Calculated properties

HSEsol gives a sheet of InTe an electron affinity (EA) of 3.52 eV.
PBEsol+D3(BJ) gives Ga$_{i}^{0}$ in Ga$_{3}$Al$_{2}$NP$_{4}$ (Cm, no. 8) (30-atom cell, from the pure elements) (remark: doubtful: it includes the strain energy of another functional's geometry) a defect formation energy of 0.71 eV.
MACE-MPA-0 (machine-learned potential) gives a 2D sheet of ScBiSSeTe an E$_{f}$ of -0.94 eV/atom.
PBE predicts that a slab model of the (110) surface of In (indium metal) (about 13 Å thick) has an electronic DOS in a window of about ±0.2 eV centered on the Fermi energy of 0.564 states/eV per atom.
PBEsol gives Si$_{2}$Ge (Pm, no. 6) a D$_{calc}$ of 3.608 g/cm³, an avg. NN distance r$_{NN}$ of 2.386 Å, a lattice constant a of 7.466 Å, a cell length b of 3.670 Å, a lattice parameter c of 9.029 Å and an angle between the a and c axes of the conventional cell of 106.6 degrees.
Measurements on ScPO4 (I41/amd) find a volume of 10.50 Å³/atom (diffraction). r2SCAN gives zircon-type scandium(III) phosphate (I4$_{1}$/amd, no. 141) an average volume per atom of 10.5 Å3/atom.
PBE0 gives Sr3CaHf2Sn2O12 (P-4) a computed bandgap energy of 6.63 eV.
Experiment gives CsI (Pm-3m) an ionisation energy of 6.4 eV (photoemission threshold). PBE+D3(BJ) predicts that the (110) surface of B2 caesium iodide (9.6 Å film) has an ionization potential (IP) of 4.88 eV.
LDA gives a 2D sheet of SnPtSe$_{4}$ a lattice constant a of 3.732 Å, a cell length b of 6.452 Å, an avg. NN distance r$_{NN}$ of 2.526 Å, a z$_{max}$ − z$_{min}$ of the atomic positions of 2.989 Å and an avg. distance from Se to its 3 NNs of 2.589 Å.
PBE gives ordered In$_{0.75}$Al$_{0.25}$N (Pm, no. 6) a lattice constant a of 5.610 Å, a cell length b of 3.449 Å and a lattice parameter c of 6.021 Å.
In the lab, BN (cubic, F-43m) shows an electron affinity of -0.3 eV. LDA gives a 2D sheet of BN (boron nitride) (P-6m2, no. 187) (4 layers) (remark: doubtful) an electron affinity (EA) of 2.00 eV.
HSE06@PBE gives InBF4 (Pnma) a computed largest gap near E$_{F}$ of 5.544 eV and a computed E$_{LUMO}$ − E$_{HOMO}$ of 5.544 eV.